{"formula": "CHf2In2", "sg": "R-3m, no. 166", "case": "(0001) biaxial strain, ε_∥ = +3%, ε_⊥ = 0", "xc": "r²SCAN+SOC", "DOS within ~0.2 eV of E_F [states/eV per atom]": 0.332}
{"formula": "AuMgRuTa", "sg": "F-43m, no. 216", "xc": "DFT-r2SCAN", "remark": "doubtful: the cell is unstable against strain in DFT", "C11 [GPa]": 175.0, "C12 [GPa]": 188.6, "C44 [GPa]": 69.27}
{"formula": "vacancy-ordered double perovskite Br6Cs2Te", "sg": "Fm-3m, no. 225", "xc": "DFT-r2SCAN", "theoretical E_g [eV]": 2.25, "lab value": "optical gap 2.2 eV (optical)"}
{"formula": "IrSbTe", "sg": "Pmn21, no. 31", "xc": "DFT-r2SCAN", "crystal density [g cm⁻³]": 10.52, "mean nearest-neighbour distance [Å]": 2.637, "cell parameter a [Å]": 4.070, "b-axis lattice constant [Å]": 5.319, "c lattice constant [Å]": 6.436, "average distance from the Sb site to its 4 nearest neighbors [Å]": 2.699, "lab value": "IrSbTe (pyrite type, P213): density 11.2 g/cm³ (298 K, ordered, X-ray density)"}
{"formula": "CGa2V6", "sg": "I4/mmm, no. 139", "case": "biaxial ε_∥ = -1.5%, (100) plane", "xc": "BEEF-vdW", "remark": "doubtful: the cells may differ in a second way, such as a distortion that only some of them made, so their differences needn't come from the stated change", "DOS within ~0.2 eV of E_F [states/eV per atom]": 0.725}
{"formula": "Co2FeSi", "sg": "P4/mmm, no. 123", "case": "lattice fixed to that of FeCo2Ga", "xc": "OFR2", "net magnetic moment μ [Bohr magnetons per atom]": 1.37, "lab value": "unstrained Co2FeSi (Fm-3m): saturation moment per atom 1.482 μB (powder, 4.2 K, SQUID magnetometry)"}
{"formula": "ZnBr3", "sg": "C2", "xc": "DFT-HSE06", "remark": "doubtful: it includes the strain energy of another functional's geometry", "enthalpy of formation [eV/atom]": -0.83}
{"formula": "TaRh3", "sg": "I4/mmm", "xc": "MACE-MPA-0 (machine-learned potential)", "atomic volume [Å^3/atom]": 14.9, "lab value": "TaRh3 (Pm-3m): volume 14.38 Å³/atom (diffraction)"}